NaBiS$_2$ in R$\bar{3}$m, no. 166, biaxially strained by -1% in the (0001) plane | PBE | average volume per atom 24.1 Å³ per atom
yuanjiangite (AuSn), ε_[11$\bar{2}$0] = +2%, uniaxial | PBEsol | average volume per atom 22.6 Å³ per atom [expt.: unstrained AuSn (P63/mmc): volume 22.35 Å³/atom (diffraction)]
TiGeCSi in P3m1 | PET-OMAD-S (machine-learned potential) | average volume per atom 15.8 Å³ per atom
PbSi$_2$N$_4$ in I$\bar{4}$2d, no. 122 | GFN1-xTB (tight binding) | average volume per atom 12.5 Å³ per atom
YAl$_3$B$_2$N$_6$ in Cm, no. 8 | LDA | average volume per atom 10.3 Å³ per atom
wurtzite InP in P63mc | revPBE | average volume per atom 27.4 Å³ per atom [expt.: InP (F-43m): volume 25.27 Å³/atom (diffraction)]
Cu$_2$InAlO$_4$ in P$\bar{3}$m1, no. 164, ε_[1$\bar{1}$00] = +3.6%, uniaxial | MACE-MPA-0+D3(BJ) (machine-learned potential) | average volume per atom 12.2 Å³ per atom
W$_3$MoSi$_8$ in P2/m, no. 10, biaxially strained by -3% in the (010) plane | PET-MAD-S 1.6 (machine-learned potential) | average volume per atom 12.6 Å³ per atom
Ag$_2$V$_2$O$_3$Se$_3$ in R3, no. 146, at 4 GPa | PBE | average volume per atom 15.8 Å³ per atom
Ba$_2$YCu$_5$S$_6$ in C2/m, no. 12, biaxially strained by +0.75% in the (100) plane | PBE | average volume per atom 20.7 Å³ per atom
mackinawite (FeS) in P4/nmm, no. 129 | r2SCAN+rVV10 | average volume per atom 15.8 Å³ per atom [expt.: volume 16.98 Å³/atom (diffraction)]
CdZnSe$_2$ in P3m1, no. 156, biaxially strained by +0.5% in the (0001) plane | PBEsol | average volume per atom 25.4 Å³ per atom
ZrWO5 in I4mm, at 10 GPa | LDA | average volume per atom 16.2 Å³ per atom
HfMo$_2$TiO$_8$ in P2/m, no. 10 | r²SCAN | average volume per atom 11.5 Å³ per atom
Y$_3$Sc$_2$InN$_6$ in Cm, no. 8, biaxially strained by -1.5% in the (010) plane | PBEsol | average volume per atom 12.7 Å³ per atom
In$_2$NSb in P3m1, no. 156 | CHGNet 0.3.0 (machine-learned potential) (remark: doubtful: it relaxed to a cell whose proportions differ from the given one's by over 8%) | average volume per atom 23.0 Å³ per atom
In$_5$NAs$_4$ in R3m, no. 160 | r²SCAN | average volume per atom 25.8 Å³ per atom
Al$_2$B$_2$N$_3$P in Cm, no. 8 | PET-OMat-S (machine-learned potential) | average volume per atom 11.0 Å³ per atom
Ta$_3$Hf$_4$TiSi$_8$ in Pmm2, no. 25 | PBE | average volume per atom 16.8 Å³ per atom
YSc$_2$InN$_4$ in R3m, no. 160 | PBE | average volume per atom 12.7 Å³ per atom
FePt$_3$ in P4/mmm, no. 123, at 1.5 GPa | PBEsol | average volume per atom 14.2 Å³ per atom [expt.: FePt3 (Pm-3m) at ambient pressure: volume 14.42 Å³/atom (diffraction)]
Cu$_2$NiO$_2$F in P$\bar{3}$m1, no. 164 | PBE+U | average volume per atom 10.3 Å³ per atom
PbNbO$_3$ in Pm$\bar{3}$m, no. 221 | PBEsol | average volume per atom 13.1 Å³ per atom
In$_4$P$_3$N in P$\bar{4}$3m, no. 215 | LDA | average volume per atom 22.2 Å³ per atom